Pd2CuSn4 (R-3m) (at 3 GPa) was studied in PBEsol, where its wavenumber of the lowest-lying optical phonon at the Brillouin zone centre (negative if imaginary) equals 56.95 cm-1.

Within HSE06+D3, TeSe₂ (C2, No. 5) is found to have a wavenumber of the lowest-lying optical phonon at the Brillouin zone centre (negative if imaginary) of 95.36 cm-1.

CaAlF6 (Fm-3m) was studied in PET-MAD-S 1.6 (machine-learned potential), where its wavenumber of the lowest-lying optical phonon at the Brillouin zone centre (negative if imaginary) equals -45.59 cm-1.

Ga2Se2S (Cm) (-4.5% biaxial strain in the (100) plane, other dimensions held) was studied in r²SCAN+D3(BJ), where its wavenumber of the lowest-lying optical phonon at the Brillouin zone centre (negative if imaginary) equals 42.94 cm-1.

Within r2SCAN, Cs₂SiS₃ (C2/m, No. 12) ([010] axis strained uniaxially by -0.75%) is found to have a wavenumber of the lowest-lying optical phonon at the Brillouin zone centre (negative if imaginary) of 29.53 cm-1, a mean clamped-ion dielectric constant of 3.280 and a n∞ (orientational average) of 1.811.

Within PBEsol, Ga₂ZnO₄ spinel ([111] axis strained uniaxially by -1.5%) is found to have a wavenumber of the lowest-lying optical phonon at the Brillouin zone centre (negative if imaginary) of 125.5 cm-1, a mean clamped-ion dielectric constant of 4.232, a n∞ (orientational average) of 2.057 and a birefringence n∥ − n⊥ relative to the optic axis of -0.014. Experimentally, unstrained Ga2ZnO4 (Fd-3m) has an electronic permittivity of 3.78 (single crystal, infrared ellipsometry). Experimentally, unstrained Ga2ZnO4 (spinel, Fd-3m) has a refractive index of 1.936 (single crystal, at 800 nm, ellipsometry).

Within PET-MAD-S 1.6 (machine-learned potential), CdPt₃ (Pm3̄m, No. 221) (-0.8% (001) biaxial strain) is found to have a wavenumber of the lowest-lying optical phonon at the Brillouin zone centre (negative if imaginary) of 110.1 cm-1.

Within HSE06, Mo₂V₃ (R3̄m, No. 166) (at a pressure of 12 GPa) is found to have a wavenumber of the lowest-lying optical phonon at the Brillouin zone centre (negative if imaginary) of 221.5 cm-1.

Within HSEsol, Hf2N (P-3m1) is found to have a wavenumber of the lowest-lying optical phonon at the Brillouin zone centre (negative if imaginary) of 121.0 cm-1.

Within PBEsol, ZnRuTi₂ (P4/mmm, No. 123) ([001] axis strained uniaxially by -2%) is found to have a wavenumber of the lowest-lying optical phonon at the Brillouin zone centre (negative if imaginary) of 160.1 cm-1.

ordered Rb₀.₅K₀.₅Cl (Fm3̄m, No. 225) was studied in revPBE0, where its wavenumber of the lowest-lying optical phonon at the Brillouin zone centre (negative if imaginary) equals 76.66 cm-1.

AlGa₃PAs₃ (P3m1, No. 156) (-2% (0001) biaxial strain) was studied in r2SCAN, where its wavenumber of the lowest-lying optical phonon at the Brillouin zone centre (negative if imaginary) equals 52.56 cm-1.